Calculated properties

MgZn₂Te₃ (space group I-4m2, No. 119) / DFT (PBEsol) / lowest q = 0 optical phonon frequency ν_opt (minus sign if imaginary) 27.97 cm-1 / directionally averaged lattice thermal conductivity κL at 300 K 10.85 W/(m·K) / κph(300 K) perpendicular to the c axis 12.51 W/(m·K) / mean phonon thermal conductivity κph at 300 K, excluding phonon-isotope scattering 11.18 W/(m·K)
löllingite (iron diarsenide) / PET-MAD-S 1.6 (machine-learned potential) / directionally averaged lattice thermal conductivity κL at 300 K 36.60 W/(m·K) / mean phonon thermal conductivity κph at 300 K, excluding phonon-isotope scattering 36.88 W/(m·K)
rock-salt scandium arsenide (space group Fm-3m, No. 225), +2.4% biaxial strain in the (001) plane / MACE-MPA-0 (machine-learned potential) / volume 21.5 A^3/atom; vs measured: unstrained ScAs (Fm-3m): volume = 20.39 Å³/atom (diffraction)
TiRhNiAl (space group P4mm, No. 99) / DFT (PBEsol) / electronic DOS in a window of about ±0.2 eV centered on the Fermi energy 0.848 states/eV per atom / average Fermi velocity 3.030 10⁵ m/s / Hill shear modulus 63.17 GPa / modulus of elasticity (Hill average) 170.4 GPa / elastic stiffness c11 243.9 GPa / elastic stiffness c12 137.1 GPa